Simulation summary

VPbKBr<sub>6</sub> (space group P-31c) by HSE → theoretical E<sub>g</sub> 2.25 eV
Ni<sub>9</sub>MnLa<sub>2</sub> (space group Cmmm) by r²SCAN → theoretical E<sub>g</sub> 0.00 eV
BiInSr (space group P3m1) by HSE → theoretical E<sub>g</sub> 0.27 eV
C<sub>10</sub>H<sub>9</sub>BrRu (space group P2<sub>1</sub>/m) by HSE → theoretical E<sub>g</sub> 5.12 eV
CrLaO4Cl (space group C2/m, no. 12) by r²SCAN → theoretical E<sub>g</sub> 2.01 eV
Ni2SiO4 (space group Pnma) by HSE → theoretical E<sub>g</sub> 5.12 eV
Pd<sub>5</sub>Ni<sub>7</sub> (space group C2/m) by HSE → theoretical E<sub>g</sub> 0.00 eV
WO<sub>2</sub>F<sub>2</sub> (space group Pmc2<sub>1</sub>) by HSE → theoretical E<sub>g</sub> 3.80 eV
Tl2Ce2MnSe6 (space group C2/m) by HSE → theoretical E<sub>g</sub> 1.14 eV
SmCuSi (space group P63/mmc) by HSE (remark: 4f levels left out) → theoretical E<sub>g</sub> 0.00 eV
Pb<sub>2</sub>SrGeTe<sub>4</sub> (space group P2/m) by r2SCAN+rVV10 → theoretical E<sub>g</sub> 0.83 eV
FeBa<sub>2</sub>S<sub>3</sub> (space group Pnma) by HSE → theoretical E<sub>g</sub> 2.46 eV
CoSi<sub>3</sub>P<sub>3</sub> (space group P2<sub>1</sub>) by HSE → theoretical E<sub>g</sub> 1.89 eV [experiment: band gap = 1.46 eV (powder, diffuse reflectance)]
Pd<sub>3</sub>MnGe<sub>2</sub> (space group Pnma) by r²SCAN → theoretical E<sub>g</sub> 0.00 eV
Rb3PtH5 (space group P4/mbm) by HSE → theoretical E<sub>g</sub> 3.68 eV
ZnMg<sub>2</sub>Te<sub>3</sub> (space group Cc) by HSE → theoretical E<sub>g</sub> 2.93 eV